{"compound": "orthorhombic K2Na2MgZn3P4", "space_group": "Fmm2, No. 42", "system": "uniaxial strain ε = +2% along [100]", "method": "GGA-PBEsol", "strain energy per atom [meV/atom]": 1.961, "longitudinal stress in uniaxial tension (+) or compression (−) [GPa]": 1.456}
{"compound": "rhombohedral SnPbHf2O6", "space_group": "R3m, No. 160", "method": "r²SCAN", "V/N [Å^3/atom]": 14.4}
{"compound": "tetragonal Tl2ZnGeS4", "space_group": "I-42m, No. 121", "system": "lattice fixed to that of Tl2CdGeS4", "method": "GW (G₀W₀@HSE06)", "calculated lowest direct band-gap energy E_dir [eV]": 2.037}
{"compound": "monoclinic Si6CSn3Ge2", "space_group": "C2, No. 5", "method": "N12", "remark": "doubtful: it includes the strain energy of another functional's geometry", "mixing energy relative to Si6CGe5 and Si6CSn5 in the C2 structure [meV/atom]": 52.82}
{"compound": "tetragonal Rb2ZrCl4Br2", "space_group": "I4/m, No. 87", "method": "HSE", "V/N [Å^3/atom]": 33.5}
{"compound": "trigonal ZrTiRuN3", "space_group": "P312, No. 149", "method": "PET-OMat-S (machine-learned potential)", "lowest zone-center optical phonon frequency (negative if imaginary) [cm^-1]": 84.61}
{"compound": "triclinic SnHfSiGeO7", "space_group": "P1, No. 1", "system": "uniaxial strain ε = -3.6% along [001]", "method": "r²SCAN", "strain energy per atom [meV/atom]": 5.382, "longitudinal stress in uniaxial tension (+) or compression (−) [GPa]": -3.611}
{"compound": "cotunnite HfO2", "method": "PET-MAD-S 1.6+D3(BJ) (machine-learned potential)", "lowest zone-center optical phonon frequency (negative if imaginary) [cm^-1]": 83.58}
{"compound": "Ga4AsBi3", "space_group": "P-43m", "method": "HSE", "compression modulus [GPa]": 48}
{"compound": "CsSrCO3F", "space_group": "P-6m2", "method": "PBEsol+D3(BJ)", "average electron effective mass [m_0]": 0.51}
{"compound": "rhombohedral RbLi2YCl6", "space_group": "R-3, No. 148", "system": "pressurized to 6 GPa", "method": "r²SCAN", "calculated Eg [eV]": 5.68}
{"compound": "cubic Na3Li5Te4", "space_group": "P-43m, No. 215", "method": "GGA-PBEsol", "D_calc [g cm⁻³]": 3.253, "mean distance to the closest neighbouring atom [Å]": 2.903, "a-axis length [Å]": 6.793, "average distance between Li and its 4 nearest neighbours [Å]": 2.919, "average distance between Na and its 4 nearest neighbours [Å]": 2.983}
{"compound": "tetragonal MnCr2CuN", "space_group": "P4/mmm, No. 123", "method": "r²SCAN", "formation energy per atom [eV atom⁻¹]": -0.11}
{"compound": "orthorhombic MgZnZr2Bi2", "space_group": "Imma, No. 74", "method": "optPBE-vdW", "formation energy per atom [eV atom⁻¹]": -0.33}
{"compound": "tetragonal Ta2Se", "space_group": "P4/nmm, No. 129", "method": "rVV10", "V/N [Å^3/atom]": 19.8, "measured": "volume 18.67 Å³/atom (diffraction)"}
{"compound": "cubic Co4HfV3", "space_group": "Im-3m, No. 229", "method": "HSE", "V/N [Å^3/atom]": 13.4}
{"compound": "orthorhombic NbVFe", "space_group": "Imma, No. 74", "system": "biaxial ε∥ = -2.4%, (010) plane", "method": "GGA-PBEsol", "lowest zone-center optical phonon frequency (negative if imaginary) [cm^-1]": 124.8}
{"compound": "NbSi2C3", "space_group": "I-4m2", "method": "optB88-vdW", "electronic density of states near the Fermi level (within about 0.2 eV) [states/eV per atom]": 0.551}
{"compound": "rhombohedral SrPtCuZn", "space_group": "R3m, No. 160", "method": "PET-OMat-S (machine-learned potential)", "lowest zone-center optical phonon frequency (negative if imaginary) [cm^-1]": 66.39}
{"compound": "K2NiF4-type Ba2SnO4", "method": "GGA-PBEsol", "V/N [Å^3/atom]": 16.3, "measured": "volume 16.17 Å³/atom (diffraction)"}
{"compound": "tetragonal ZnGa2SnN4", "space_group": "I-42m, No. 121", "method": "r²SCAN", "remark": "doubtful", "low-frequency dielectric constant": 11.2}
{"compound": "monoclinic BaAs3", "space_group": "C2/m, No. 12", "method": "GGA-PBEsol", "lowest zone-center optical phonon frequency (negative if imaginary) [cm^-1]": 42.83}
{"compound": "hexagonal CrSnO2", "space_group": "P63/mmc, No. 194", "system": "biaxial ε∥ = +0.75%, (11-20) plane", "method": "HSE", "magnetization M [μ_B/atom]": 0.74}
{"compound": "cubic Ra2LaMoO6", "space_group": "Fm-3m, No. 225", "system": "biaxial ε∥ = -0.5%, (001) plane", "method": "r²SCAN", "D_calc [g cm⁻³]": 7.968, "mean distance to the closest neighbouring atom [Å]": 2.224, "distance from oxygen to the closest atom in its first coordination shell [Å]": 1.961, "maximum first-shell bond length around oxygen [Å]": 1.972, "strain perpendicular to the (001) plane [%]": 0.296}
{"compound": "cubic Sr2RuAlO6", "space_group": "Fm-3m, No. 225", "system": "biaxial ε∥ = +1.5%, (001) plane", "method": "r2SCAN+SOC", "remark": "not the ground state", "highest spin magnetic moment among all atomic sites [μB]": 1.965, "maximum absolute local orbital moment [μB]": 0.026}
{"compound": "monoclinic Sr6Bi3IBr2", "space_group": "C2/m, No. 12", "system": "biaxial ε∥ = +1.5%, (001) plane", "method": "HSE", "remark": "without LO-TO splitting", "highest Γ-point phonon frequency [cm^-1]": 130}
{"compound": "tetragonal LaOBr", "space_group": "P4/nmm, No. 129", "method": "GGA-PBEsol", "V/N [Å^3/atom]": 20.7, "measured": "volume 21.31 Å³/atom (diffraction)"}
{"compound": "monoclinic In3AlP3As", "space_group": "Cm, No. 8", "method": "HSE", "calculated lowest direct band-gap energy E_dir [eV]": 1.534}
{"compound": "cubic TiNiCuAl", "space_group": "F-43m, No. 216", "system": "biaxial ε∥ = -0.5%, (001) plane", "method": "optB86b-vdW", "electronic density of states near the Fermi level (within about 0.2 eV) [states/eV per atom]": 0.518, "mean carrier speed at the Fermi energy [10⁵ m/s]": 3.113, "strain energy per atom [meV/atom]": 0.334, "mean in-plane stress σ∥ (positive = tensile) [GPa]": -0.742}
{"compound": "SiO2", "space_group": "R32", "system": "at 20 GPa", "method": "HSE", "calculated Eg [eV]": 6.94, "measured": "SiO2 (amorphous, fused silica) at ambient pressure: band gap 9.0 eV (298 K)"}
{"compound": "tetragonal GaAl4N5", "space_group": "I-4, No. 82", "method": "r²SCAN", "calculated lowest direct band-gap energy E_dir [eV]": 4.239}
{"compound": "tetragonal Ti3ReCo2", "space_group": "P4/mmm, No. 123", "method": "r²SCAN", "electronic density of states near the Fermi level (within about 0.2 eV) [states/eV per atom]": 0.686}